How well do first-principles methods describe Sc2Pt3Si2 (Pbam)?

Volume: calculated: GGA-PBE 16.29 Å³/atom; PET-MAD-S 1.6 (machine-learned potential) 16.11 Å³/atom; revTPSS 15.81 Å³/atom; PET-OMAD-S (machine-learned potential) 15.75 Å³/atom; MACE-MPA-0 (machine-learned potential) 16.25 Å³/atom; GGA-PBEsol 15.76 Å³/atom; r²SCAN 16.03 Å³/atom; SevenNet-0 (machine-learned potential) 16.32 Å³/atom | lab: 15.87 Å³/atom (298 K, diffraction)